Calculated properties

Be2 Br4 S2 Si1 in #72 by r²SCAN → volume 28 Å³ per atom
Mo4 Pd3 Ru1 in #99 by PBEsol → volume 15 Å³ per atom
As2 Cd2 Se2 Yb3 in #166 by r²SCAN → volume 24 Å³ per atom
Ga2 Hf5 Os6 in #139 by r²SCAN → volume 16 Å³ per atom
Al1 Rh3 in #139 by r²SCAN → volume 14 Å³ per atom
Al1 Cu1 Ge1 P4 Si1 in #7 by r²SCAN → volume 19 Å³ per atom
KF in Fm-3m by r²SCAN → volume 19 Å³ per atom [expt.: volume = 19.11 Å³/atom (diffraction)]
Mg1 Rh1 Tl1 in #51 by r²SCAN → volume 21 Å³ per atom
B1 Ni1 Ta1 in #62 by r²SCAN → volume 11 Å³ per atom
Hf5Re12Os12 in I-43m by r²SCAN → volume 16 Å³ per atom
Mn9Pd10Ge8 in R3m by r²SCAN → volume 15 Å³ per atom
B2 Co5 Fe1 Sc2 in #127 by r²SCAN → volume 11 Å³ per atom
Ba2Sr2Ca2H7Cl4F in Pmm2 by r²SCAN → volume 19 Å³ per atom
α-cristobalite silicon dioxide by r²SCAN → volume 14 Å³ per atom [expt.: volume = 14.40 Å³/atom (338 K, diffraction)]
Ta1 W3 in #12 by r²SCAN → volume 16 Å³ per atom
CaAu in Cmcm by r²SCAN → volume 25 Å³ per atom
Tl2Zr4Te5 in R3m, no spin by r2SCAN+rVV10 → volume 27 Å³ per atom
KAgIn2S4 in I-42m by r2SCAN+rVV10 → volume 27 Å³ per atom
Hf1 Te4 in #11 by r2SCAN+rVV10 → volume 32 Å³ per atom
NaTa25Te6Se4 in P4 by r2SCAN+rVV10 → volume 21 Å³ per atom
Cd3Sn2TeI4Br4 in P3m1 by r2SCAN+rVV10 → volume 34 Å³ per atom
Al5 Bi1 Si2 Te4 in #12 by r2SCAN+D4 → volume 30 Å³ per atom
Zn4HfTe6 in P-3m1 by r²SCAN → volume 30 Å³ per atom
Al2 Se1 Te2 in #9 by r2SCAN+rVV10 → volume 31 Å³ per atom